CdI2-type VCl2 (space group P-3m1) by vdW-DF3-opt2 => V/N 20.1 Å3/atom
tetragonal Sr3Cu2Sc2O5S2 (space group I4/mmm) by revTPSS => V/N 15.2 Å3/atom; vs experimental value: volume = 15.42 Å³/atom (diffraction)
hexagonal Ta-Mn compound TaMn2 (space group P63/mmc) by vdW-DF2 => V/N 13.9 Å3/atom; vs experimental value: volume = 13.26 Å³/atom (diffraction)
chalcopyrite AgInTe2 by r2SCANh => V/N 33.9 Å3/atom; vs experimental value: volume = 33.02 Å³/atom (diffraction)
monoclinic CuCd(SeO3)2 (space group P21/c) by DFT-LDA => V/N 13.3 Å3/atom; vs experimental value: volume = 14.13 Å³/atom (293 K, diffraction)
zinc-blende CuCl by AM05 => V/N 18.9 Å3/atom; vs experimental value: volume = 19.90 Å³/atom (diffraction)
bcc Ta by OFR2 => V/N 17.7 Å3/atom; vs experimental value: volume = 18.06 Å³/atom (diffraction)
Li4GeS4 (space group Pnma) by RPBE => V/N 19.9 Å3/atom; vs experimental value: volume = 18.59 Å³/atom (diffraction)
hexagonal Sc-Al compound Sc2Al (space group P63/mmc) by vdW-DF-cx => V/N 20.8 Å3/atom
fcc Rh by revTPSS => V/N 13.5 Å3/atom; vs experimental value: volume = 13.75 Å³/atom (diffraction)
tetragonal lead oxide Pb3O4 (space group P42/mbc) by r2SCAN0 => V/N 18.4 Å3/atom; vs experimental value: volume = 18.20 Å³/atom (293 K, diffraction)
witherite (BaCO3) by r2SCAN meta-GGA => V/N 15.3 Å3/atom; vs experimental value: volume = 15.23 Å³/atom (diffraction)
rock-salt RbF (space group Fm-3m) by revTPSS => V/N 23.2 Å3/atom; vs experimental value: volume = 22.43 Å³/atom (diffraction)
Cu3Au-type ScPt3 by optB86b-vdW => V/N 15.8 Å3/atom; vs experimental value: volume = 15.45 Å³/atom (diffraction)
half-Heusler GdPdBi by r2SCAN+rVV10 => V/N 25.0 Å3/atom
YbAl2 (space group Fd-3m) by RPBE => V/N 21.0 Å3/atom
rhombohedral tin arsenide Sn4As3 (space group R-3m) by vdW-DF3-opt2 => V/N 25.5 Å3/atom; vs experimental value: volume = 24.76 Å³/atom (diffraction)
NbMn2 (space group P63/mmc) by BLYP => V/N 13.8 Å3/atom
triclinic LiAl(PO4)(OH) (space group P-1) by r2SCAN+rVV10 => V/N 8.8 Å3/atom; vs experimental value: volume = 8.90 Å³/atom (diffraction)
tetragonal Mn-Sn compound MnSn2 (space group I4/mcm) by HSE06 hybrid DFT => V/N 22.3 Å3/atom; vs experimental value: volume = 19.94 Å³/atom (157 K, diffraction)
rock-salt HfC by B3LYP => V/N 12.8 Å3/atom
rhombohedral KBO2 (space group R-3c) by HSE06 hybrid DFT => V/N 14.4 Å3/atom; vs experimental value: volume = 14.37 Å³/atom (diffraction)
Cs2Ba3(P2O7)2 (space group P212121) by HSE06 hybrid DFT => V/N 18.0 Å3/atom; vs experimental value: volume = 17.60 Å³/atom (296 K, diffraction)
orthorhombic Sr2(VO)3(SeO3)5 (space group Pnma) by r2SCAN+rVV10 => V/N 14.1 Å3/atom; vs experimental value: volume = 14.57 Å³/atom (293 K, diffraction)
trigonal europium zinc phosphide EuZn2P2 (space group P-3m1) by vdW-DF-cx => V/N 19.1 Å3/atom
tetragonal SrWO4 by DFT (PBE) => V/N 15.2 Å3/atom
B2 NiAl (space group Pm-3m) by PBE+D3 => V/N 11.7 Å3/atom; vs experimental value: volume = 11.96 Å³/atom (diffraction)
AgAuTe4 (space group P2/c) by HSE06+D3 => V/N 26.6 Å3/atom; vs experimental value: volume = 27.76 Å³/atom (diffraction)
CsCl-type HfCo by DFT (PBE) => V/N 15.8 Å3/atom; vs experimental value: volume = 15.84 Å³/atom (diffraction)
post-perovskite CaPtO3 by PBE+D3 => V/N 11.5 Å3/atom; vs experimental value: volume = 11.40 Å³/atom (diffraction)
α-Cr2O3 by DFT (PBEsol) => V/N 9.3 Å3/atom; vs experimental value: volume = 9.65 Å³/atom (diffraction)
CsLaP4O12 (space group P21) by HSEsol => V/N 16.2 Å3/atom; vs experimental value: volume = 16.23 Å³/atom (293 K, diffraction)